Calculated properties

Ni₄GdSi (space group Cmmm, No. 65) | r2SCAN meta-GGA (remark: the magnetic order is undecided) | largest atom-resolved magnetic moment: 7.02 Bohr magnetons | net magnetization: 1.03 T | spin polarization ratio at the Fermi energy (absolute value): 4 % | FM stabilisation energy against the most favourable competing order: 1 meV per magnetic atom [measured: saturation moment per atom = 1.2 μB (powder, 5 K, magnetisation in 50 kOe)]
KMn3AsSe2 (space group Immm) | r2SCAN+rVV10 | largest atom-resolved magnetic moment: 3.99 Bohr magnetons | net magnetization: 0.00 T | FM stabilisation energy against the most favourable competing order: -460 meV per magnetic atom
Mo₃Pu₂Si₄ (space group P2₁/c, No. 14) | r2SCAN meta-GGA | largest atom-resolved magnetic moment: 4.62 Bohr magnetons | net magnetization: 0.73 T | spin polarization ratio at the Fermi energy (absolute value): 47 % | FM stabilisation energy against the most favourable competing order: 22 meV per magnetic atom
Fe₂O₃H₃Cl (space group R3̄, No. 148) | r2SCAN meta-GGA | largest atom-resolved magnetic moment: 3.44 Bohr magnetons | net magnetization: 0.00 T
MoNaF₄ (space group C2/c, No. 15) | HSE06 hybrid DFT | largest atom-resolved magnetic moment: 1.62 Bohr magnetons | net magnetization: 0.00 T
CoCr₃Sb₄ (space group P6₃/mmc, No. 194) | DFT (PBE) | largest atom-resolved magnetic moment: 2.71 Bohr magnetons | net magnetization: 0.03 T | spin polarization ratio at the Fermi energy (absolute value): 21 % | FM stabilisation energy against the most favourable competing order: -143 meV per magnetic atom
Chevrel-phase Mo₆SrS₈ | r2SCAN meta-GGA | largest atom-resolved magnetic moment: 0.16 Bohr magnetons | net magnetization: 0.07 T | spin polarization ratio at the Fermi energy (absolute value): 19 % | FM stabilisation energy against the most favourable competing order: 5 meV per magnetic atom
YEuNaF₆ (space group P3, No. 143) | r2SCAN meta-GGA (remark: the magnetic order is undecided) | largest atom-resolved magnetic moment: 6.77 Bohr magnetons | net magnetization: 0.70 T | FM stabilisation energy against the most favourable competing order: 0.0 meV per magnetic atom
Mn₃Na₅P₄ (space group P4̄2m, No. 111) | r2SCAN meta-GGA | largest atom-resolved magnetic moment: 3.83 Bohr magnetons | net magnetization: 0.20 T | spin polarization ratio at the Fermi energy (absolute value): 97 % | FM stabilisation energy against the most favourable competing order: -220 meV per magnetic atom
Cr₂YSi₂ (space group I4/mmm, No. 139) | r2SCAN meta-GGA | largest atom-resolved magnetic moment: 2.89 Bohr magnetons | net magnetization: 0.00 T | spin polarization ratio at the Fermi energy (absolute value): 0.0 % | FM stabilisation energy against the most favourable competing order: -331 meV per magnetic atom
NaMnC₃N₃ (space group R3̄, No. 148) | r2SCAN meta-GGA (remark: the magnetic order is undecided) | largest atom-resolved magnetic moment: 4.13 Bohr magnetons | net magnetization: 0.00 T | FM stabilisation energy against the most favourable competing order: -1 meV per magnetic atom
Tl3Bi2Mn2Cl13 (space group P1) | r2SCAN meta-GGA | largest atom-resolved magnetic moment: 4.40 Bohr magnetons | net magnetization: 0.00 T | FM stabilisation energy against the most favourable competing order: -1 meV per magnetic atom
ScLiCl₃ (space group P1̄, No. 2) | r2SCAN meta-GGA (remark: the magnetic order is undecided) | largest atom-resolved magnetic moment: 0.62 Bohr magnetons | net magnetization: 0.00 T | FM stabilisation energy against the most favourable competing order: -1 meV per magnetic atom
Fe₂MgF₇ (space group P1, No. 1) | r2SCAN+U (remark: the magnetic order is undecided) | largest atom-resolved magnetic moment: 4.02 Bohr magnetons | net magnetization: 0.00 T | FM stabilisation energy against the most favourable competing order: -25 meV per magnetic atom
MnCaF₆ (space group R3̄, No. 148) | r2SCAN meta-GGA | largest atom-resolved magnetic moment: 2.43 Bohr magnetons | net magnetization: 0.32 T | FM stabilisation energy against the most favourable competing order: 0.0 meV per magnetic atom
NiAs-type CrTe (space group P6₃/mmc, No. 194) | r2SCAN meta-GGA | largest atom-resolved magnetic moment: 3.86 Bohr magnetons | net magnetization: 0.98 T | spin polarization ratio at the Fermi energy (absolute value): 100 % | FM stabilisation energy against the most favourable competing order: 88 meV per magnetic atom [measured: ordered moment = 2.45 μB (NiAs type, for Cr), saturation magnetisation = 0.31 T (NiAs type, 293 K)]
VLiRb₂I₆ (space group C2/m, No. 12) | r2SCAN+rVV10 (remark: the magnetic order is undecided) | largest atom-resolved magnetic moment: 1.95 Bohr magnetons | net magnetization: 0.00 T | FM stabilisation energy against the most favourable competing order: 0.0 meV per magnetic atom
Ga₈Eu₃ (space group Immm, No. 71) | r2SCAN meta-GGA | largest atom-resolved magnetic moment: 6.83 Bohr magnetons | net magnetization: 1.02 T | spin polarization ratio at the Fermi energy (absolute value): 50 % | FM stabilisation energy against the most favourable competing order: 4 meV per magnetic atom
Ni₃Li₂F₈ (space group R3̄m, No. 166) | r2SCAN+U (remark: the magnetic order is undecided) | largest atom-resolved magnetic moment: 1.74 Bohr magnetons | net magnetization: 0.48 T | FM stabilisation energy against the most favourable competing order: 0.0 meV per magnetic atom
Cr₄Ge₂O₉ (space group R32, No. 155) | r2SCAN+U | largest atom-resolved magnetic moment: 2.42 Bohr magnetons | net magnetization: 0.00 T | FM stabilisation energy against the most favourable competing order: -78 meV per magnetic atom
TlCrO2 (space group R-3m) | r2SCAN meta-GGA | largest atom-resolved magnetic moment: 2.37 Bohr magnetons | net magnetization: 0.62 T | spin polarization ratio at the Fermi energy (absolute value): 77 % | FM stabilisation energy against the most favourable competing order: 3 meV per magnetic atom
OsCo₂Si (space group F4̄3m, No. 216) | r2SCAN meta-GGA | largest atom-resolved magnetic moment: 1.85 Bohr magnetons | net magnetization: 0.85 T | spin polarization ratio at the Fermi energy (absolute value): 60 % | FM stabilisation energy against the most favourable competing order: 70 meV per magnetic atom
SnFeLiO₄ (space group Cmc2₁, No. 36) | r2SCAN+U | largest atom-resolved magnetic moment: 3.99 Bohr magnetons | net magnetization: 0.00 T | FM stabilisation energy against the most favourable competing order: -7 meV per magnetic atom
AlTiFe₂ (space group Fm3̄m, No. 225) | DFT (PBE) | largest atom-resolved magnetic moment: 0.61 Bohr magnetons | net magnetization: 0.22 T | spin polarization ratio at the Fermi energy (absolute value): 87 % | FM stabilisation energy against the most favourable competing order: 24 meV per magnetic atom [measured: AlTiFe2 (phase not stated): saturation moment per atom = 0.0275 μB (4.2 K)]